Within DD-RSH-CAM, monoclinic YInBr6 (C2) is found to have a theoretical band gap of 5.32 eV.
Within HSEsol, trigonal AlBN2 (P3m1) (+1% biaxial strain parallel to (0001), zero out-of-plane strain) is found to have a theoretical band gap of 5.54 eV.
In the lab, unstrained Mg2Si (Fm-3m) shows a band gap of 0.77 eV (extrapolated to 0 K). Mg2Si (Fm-3m) (-2% biaxial strain in the (111) plane) was studied in DFT-LDA, where its theoretical band gap equals 0.00 eV.
Within HSE06 hybrid DFT, orthorhombic In2GeCl2Br2 (Immm) is found to have a theoretical band gap of 2.46 eV.
Within HSE06 hybrid DFT, tetragonal Na2CdGeSe4 (I-42m) is found to have a theoretical band gap of 2.26 eV.
LaAuSn (P63mc) (+2% biaxial strain in the (0001) plane, other dimensions held) was studied in r2SCAN meta-GGA, where its theoretical band gap equals 0.00 eV.
Within optB88-vdW, tetragonal Ta3Cu2 (I4/mmm) (under 4 GPa) is found to have a theoretical band gap of 0.00 eV.
Within HISS, Sc2InN (C2/m) is found to have a theoretical band gap of 0.00 eV.
monoclinic MgZn4Se3Te2 (Cm) was studied in HISS+SOC, where its theoretical band gap equals 2.42 eV.
When ZrSi (Pnma) is measured, the band gap is 0 eV (B27, metallic, no gap). Within HSEsol, α-ZrSi (Pnma) is found to have a theoretical band gap of 0.00 eV.
AlB2-type zirconium diboride (biaxially strained by +0.5% in the (10-10) plane) was studied in SCAN, where its theoretical band gap equals 0.00 eV.
Experiment gives AlP (F-43m) a band gap of 2.45 eV (300 K, indirect). rock-salt AlP (Fm-3m) was studied in BLYP, where its theoretical band gap equals 0.00 eV.
Within DSH, orthorhombic silicon disulfide (Ibam) (+3.6% [100]/[010] shear strain) (remark: doubtful: differences from other cells or methods may come from unequal k-meshes, smearings or other settings) is found to have a theoretical band gap of 4.73 eV.
trigonal TiRuCN (P-3m1) was studied in r2SCAN-L, where its theoretical band gap equals 0.00 eV.
rhombohedral MgSnTe2 (R-3m) (under 1 GPa) was studied in HSE12s, where its theoretical band gap equals 0.00 eV.
monoclinic PbSnTeSe (P21/m) (+3.6% [100]/[010] shear strain) was studied in MS2, where its theoretical band gap equals 0.26 eV.
orthorhombic BaSrSnS4 (Ama2) was studied in HSE06 hybrid DFT, where its theoretical band gap equals 3.63 eV.
tetragonal Nb7Mo (P4/mmm) was studied in HSE06 hybrid DFT, where its theoretical band gap equals 0.00 eV.
Within HSE06 hybrid DFT, rhombohedral Mg4HgS2Se3 (R3m) is found to have a theoretical band gap of 1.69 eV.
NbMoPd (P4/nmm) (+1% biaxial strain in the (001) plane) was studied in HSE06 hybrid DFT, where its theoretical band gap equals 0.00 eV.
rhombohedral Al5AsSb4 (R3m) (+0.75% [0001]/[11-20] shear strain) was studied in HSE06 hybrid DFT, where its theoretical band gap equals 1.11 eV.
Within r2SCAN meta-GGA, tetragonal AlZrZn2 (P4/mmm) is found to have a theoretical band gap of 0.00 eV.
Hf2Nb2N3 (Imm2) (on the lattice of Hf2W2N3) was studied in DFT (PBEsol), where its theoretical band gap equals 0.00 eV.
monoclinic K2AlGaS4 (C2) was studied in TPSSh, where its theoretical band gap equals 4.32 eV.